DFT results

Pb3SiC2 (P3m1), pressure: 0.5 GPa / r²SCAN / density of states within about 0.2 eV of the Fermi level: 0.260 states/eV per atom
intermetallic Fe2PtNi (Pmmm) / WC / magnetic moment: 1.58 μB per atom
yttrium scandium aluminum nitride (YSc2AlN4) (R3m) / optB86b-vdW (remark: doubtful: the gap is so narrow that the bands may be inverted) / electron effective mass: 0.26 electron masses
intermetallic PtCuAl (Imma) / PBE / density of states within about 0.2 eV of the Fermi level: 0.359 states/eV per atom
SnBi (R-3m) / r²SCAN / formation energy: 0.27 eV per atom
Ba2LaTaO6 (C2/m), -1% biaxial strain in the (001) plane / PBEsol / energy relative to the unstrained cell: 1.928 meV/atom / mean in-plane stress, positive in tension: -1.796 GPa
CsRbSr2Cl6 (Amm2), +1% biaxial strain in the (001) plane, other dimensions held / r²SCAN / calculated smallest direct gap: 5.930 eV
Au (Fm-3m) / rSCAN / density of states within about 0.2 eV of the Fermi level: 0.269 states/eV per atom / mean Fermi velocity: 14.28 10⁵ m/s / shear modulus (Hill average): 21.29 GPa / Young's modulus (Hill average): 61.09 GPa / elastic constant C11: 172.8 GPa / elastic constant C12: 147.9 GPa; vs expt.: shear modulus 27 GPa (approximate value), Young's modulus 78 GPa (293 K), C11 191 GPa (cubic, single crystal, 298 K, adiabatic), C12 163.1 GPa (fcc, 300 K)
Zn3In (Pm-3m) / LDA (remark: without LO-TO splitting) / highest zone-center phonon: 190 cm⁻¹
Be2SnSiN4 (Ama2) / LDA / density: 4.866 g/cm³ / mean distance to the nearest neighbour: 1.769 Å / lattice constant a: 5.941 Å / lattice constant b: 5.982 Å / lattice constant c: 8.483 Å
copper indium gallium selenide (Cu2InGaSe4) (I-4), uniaxial strain ε = +4.5% along [001] / vdW-DF / volume: 26.6 Å³ per atom
HfCrCN (P3m1) / PET-OMat-S (machine-learned potential) / elastic constant C44: 163.1 GPa / Poisson's ratio (Hill average): 0.240 / longitudinal speed of sound in a polycrystal: 7.152 km/s / transverse speed of sound in a polycrystal: 4.181 km/s / elastic Debye temperature: 637.4 K
Li2TaNbO6 (R-3), -1.2% biaxial strain in the (0001) plane / PBEsol / strain normal to the (0001) plane: 0.877 %
MgZn5O6 (P-4m2), +1.5% uniaxial strain along [100] / PBE0@PBE / calculated band gap: 3.37 eV
strontium mercury arsenide (SrHg2As2) (P-3m1) / HSE06 / calculated band gap: 0.00 eV
indium gallium phosphide (InGa2P3) (I-4m2), uniaxial strain ε = -1.2% along [100] / r²SCAN / calculated smallest direct gap: 1.592 eV
alpha-Ti / MACE-MPA-0 (machine-learned potential) / volume: 17.3 Å³ per atom; vs expt.: volume 17.66 Å³/atom (diffraction)
cubic GaN / PBEsol / volume: 11.4 Å³ per atom; vs expt.: GaN (P63mc): volume 11.52 Å³/atom (diffraction)
barium indium oxide (Ba3In2O6) (I4/mmm), uniaxial strain ε = -1.2% along [001] / PBEsol / mean transverse strain: 0.306 %
Ge13Si3 (Cm), -1.5% uniaxial strain along [010], other dimensions held / Tersoff (force field) / energy relative to the unstrained cell: 2.562 meV/atom / uniaxial stress, positive in tension: -2.491 GPa
beta-Si3N4 (P63/m) / PBE / static dielectric constant: 8.1; vs expt.: static permittivity 7.9 (β, ceramic, 298 K)
monoclinic Li2MnO3, +1.5% biaxial strain parallel to (001) / LDA / volume: 8.0 Å³ per atom; vs expt.: unstrained Li2MnO3 (C2/m): volume 8.24 Å³/atom (diffraction)
Ga4TeSe2S (Cm), +1.2% biaxial strain parallel to (001) / rev-vdW-DF2 / lattice constant a: 11.04 Å / lattice constant b: 6.424 Å / lattice constant c: 7.749 Å / density: 5.049 g/cm³ / mean distance to the nearest neighbour: 2.562 Å / shortest distance from Se to its first shell of neighbours: 2.472 Å
Hg3SeTe2 (P3m1) / Stillinger-Weber (force field) / volume: 31.8 Å³ per atom